Calculated properties

Cu$_{5}$Mo$_{2}$Ti$_{3}$ (P3m1, no. 156) was studied in PET-OMat-S (machine-learned potential), where its volume equals 14.3 A^3/atom. Within EAM (force field), WTa (P2/m, no. 10) is found to have a volume of 16.8 A^3/atom. As measured, AlSb (F-43m) has a volume of 28.86 Å³/atom (diffraction). Within TPSS, rock-salt AlSb (Fm$\bar{3}$m, no. 225) is found to have a volume of 23.5 A^3/atom. rock-salt HfC (Fm$\bar{3}$m, no. 225) (-2% strain applied along the [001] axis) was studied in PBE, where its volume equals 12.5 A^3/atom. SnCdO$_{2}$ (P4mm, no. 99) was studied in SevenNet-0+D3(BJ) (machine-learned potential), where its volume equals 15.6 A^3/atom. As measured, ZrC (Fm-3m) has a volume of 12.98 Å³/atom (298 K, diffraction). rock-salt ZrC (Fm$\bar{3}$m, no. 225) was studied in LDA, where its volume equals 12.6 A^3/atom. AlB$_{2}$N$_{3}$ (Cm, no. 8) ((001) biaxial strain, ε = +2.4%) was studied in rev-vdW-DF2, where its volume equals 9.2 A^3/atom. When SnO2 (P42/mnm) is measured, the volume is 11.91 Å³/atom (diffraction). SnO$_{2}$ (P3$_{2}$21, no. 154) was studied in r2SCAN, where its volume equals 16.7 A^3/atom. Cd5ZnTe6 (P3m1) was studied in LDA, where its volume equals 32.1 A^3/atom. CrWO$_{6}$ (P4cc, no. 103) (at 2.5 GPa) was studied in PBEsol, where its volume equals 12.0 A^3/atom. GaTaO4 (I41/amd) was studied in PET-OMAD-S (machine-learned potential), where its volume equals 11.0 A^3/atom. As measured, unstrained TiSrO3 (I4/mcm) has a volume of 11.84 Å³/atom (diffraction). tetragonal TiSrO$_{3}$ (-1% strain applied along the [001] axis) was studied in PBEsol+U, where its volume equals 12.1 A^3/atom. TaSi (Fm$\bar{3}$m, no. 225) was studied in r2SCAN, where its volume equals 16.9 A^3/atom. HfSnSi$_{2}$O$_{8}$ (Cmmm, no. 65) was studied in r2SCAN, where its volume equals 10.0 A^3/atom. In$_{2}$BSb$_{3}$ (P$\bar{3}$m1, no. 164) ((11$\bar{2}$0) biaxial strain, ε = +1%) was studied in PBEsol, where its volume equals 23.6 A^3/atom. Within r2SCAN, Al$_{2}$SrSi$_{2}$ (P$\bar{3}$m1, no. 164) (at 3 GPa) is found to have a volume of 21.7 A^3/atom. Experiment gives TiPbO3 (P4mm) a volume of 12.62 Å³/atom (298 K, diffraction). TiPbO$_{3}$ (P4mm, no. 99) was studied in MS2, where its volume equals 12.3 A^3/atom. VNb$_{2}$N$_{3}$ (C2/m, no. 12) ((001) biaxial strain, ε = +1%) was studied in r2SCAN, where its volume equals 10.1 A^3/atom. Within MACE-MPA-0 (machine-learned potential), ordered Hf$_{0.5}$Ti$_{0.5}$O$_{2}$ (P$\bar{4}$m2, no. 115) is found to have a volume of 10.7 A^3/atom. VHf$_{2}$N$_{3}$ (P$\bar{3}$m1, no. 164) ((11$\bar{2}$0) biaxial strain, ε = -1.2%) was studied in PBEsol, where its volume equals 10.3 A^3/atom. Within PBE, GaLiF$_{4}$ (R$\bar{3}$m, no. 166) is found to have a volume of 10.5 A^3/atom. Within PBE, CaCdMg10 (P6/mmm) is found to have a volume of 26.2 A^3/atom. Cd4SSe2Te (P3m1) (+0.5% biaxial strain in the (0001) plane) was studied in PBE, where its volume equals 30.3 A^3/atom. MoZr$_{2}$HfB$_{8}$ (Pmmm, no. 47) was studied in PET-OMat-S (machine-learned potential), where its volume equals 9.8 A^3/atom.